Crystal; Symmetry; Case; Theory; Remark; Result; lab value
GaAl2N3; Cmc21; neutral N-on-Ga antisite, 24-atom cell, from the pure elements; DFT-PBEsol; -; E_form 7.34 eV; -
PtPdSi; F-43m; V_Si^×, calculated in a cell of 24 atoms; DFT (r2SCAN); -; "average outward displacement of the defect's nearest neighbors -0.026 angstrom; displacement d_max of the most displaced host atom 0.080 angstrom"; -
ordered Zn0.5Cd0.5In2S4; F-43m; -; MACE-MPA-0 (machine-learned potential); -; bulk modulus B 67 GPa; -
rock-salt ZrN; Fm-3m; -; revPBE; -; mean atomic volume 12.3 Å^3/atom; volume = 11.99 Å³/atom (diffraction)
NiCu; P-6m2; (11-20) surface, 6.2 Å thick layer; DFT-PBE; -; work function 4.46 eV; -
In3GaSc2N6; Cm; -; MACE-MPA-0 (machine-learned potential); -; "arithmetic mean of the Voigt and Reuss shear moduli 48.48 GPa; isotropic Young's modulus in the Voigt–Reuss–Hill (VRH) scheme 128.0 GPa; frequency of the highest optical mode at Γ in the computed cell 605.3 cm⁻¹; Poisson's ratio from the Hill-averaged bulk and shear moduli 0.320; polycrystalline longitudinal sound velocity 5.776 km/s; transverse acoustic velocity vT in polycrystalline form 2.971 km/s"; -
cubic zinc sulfide; -; (110) surface, 9.5 Å thick layer; DFT (r2SCAN); -; E_vac − E_CBM 3.28 eV; electron affinity = 3.8 eV ((110) face, photoemission ionisation energy minus band gap)
SiO2; Pna21; (100) surface, 10.3 Å film; Vashishta (force field); -; surface energy σ 0.28 J/m²; SiO2 (amorphous): mean surface energy = 0.26 J/m² (296 K, total surface energy, anhydrous, heat of solution)
tantalum digermanide; -; (0001) thin film, thickness of about 11 Å, with substitution of the outermost Ge by Si; DFT-PBEsol; -; work function 4.38 eV; -
PtPdGeSi; P21/m; (010) surface, 3.6 Å film; DFT (LDA); doubtful: it includes the strain energy of another functional's geometry; surface energy σ 1.47 J/m²; -
Co2CdSi; P4/mmm; (110) surface, 7.9 Å thick layer; DFT-PBE; -; density of electronic states g(E) within roughly 0.2 eV on either side of the Fermi level 1.166 states/eV per atom; -
Ti3VO8; Cm; -; PET-OMat-S+D3(BJ) (machine-learned potential); -; bulk modulus B 175 GPa; -
RuIr; P-6m2; -; DFT-PBEsol; -; "lattice parameter a 2.706 angstrom; c 4.316 angstrom; crystal density 17.80 g/cc; average nearest-neighbor distance 2.664 angstrom; minimum interatomic distance 2.664 angstrom"; -
KCu4S3; P4/mmm; Br_S (8-fold site), 1-in-12 replacement; DFT-PBE; doubtful; density of electronic states g(E) within roughly 0.4 eV on either side of the Fermi level 0.335 states/eV per atom; -
NaGaTe2; I4/mcm; -; HSE06@PBE; -; theoretical bandgap 0.66 eV; -
thortveitite-type scandium disilicate; -; -; DFT-PBEsol; -; theoretical minimum vertical band gap 4.388 eV; -
ordered In0.5Ga0.5As; P3m1; (11-20) surface, 6.3 Å thick layer; PET-OMat-S (machine-learned potential); -; surface energy σ 0.43 J/m²; -
InBP2; R3m; neutral B vacancy, 28-atom cell; DFT (LDA); doubtful: the average over energy may be far from the value at the Fermi level itself, and can even change the other way; density of electronic states g(E) within roughly 0.4 eV on either side of the Fermi level 0.128 states/eV per atom; -
SnGe2O6; C2; neutral O vacancy (site 3 of 3), 36-atom cell; DFT (r2SCAN); -; "average outward displacement of the defect's nearest neighbors -0.242 angstrom; displacement d_max of the most displaced host atom 0.325 angstrom"; -
orthorhombic germanium monosulfide; -; 2D sheet, layer count 3; rev-vdW-DF2; -; "average nearest-neighbor distance 2.440 angstrom; vertical height h between the lowest and highest atoms 13.12 angstrom; mean spacing of neighbouring layers 5.253 angstrom"; -
TaVN2; P3; neutral V vacancy (site 3 of 3), 36-atom cell; DFT (r2SCAN); -; density of electronic states g(E) within roughly 0.4 eV on either side of the Fermi level 0.246 states/eV per atom; -
cadmium metastannate; R32; Sb_Sn, 1-in-6 replacement; PET-OMat-S (machine-learned potential); -; substitution energy 0.86 eV; -
germanium dioxide; -; (001) thin film, ~9 Å thick; rev-vdW-DF2; -; E_vac − E_CBM 6.78 eV; -
Ta4N4Se3S; I4mm; -; DFT-PBEsol; -; "polycrystalline longitudinal sound velocity 5.174 km/s; transverse acoustic velocity vT in polycrystalline form 2.447 km/s; Debye temperature from elastic constants 345.3 K"; -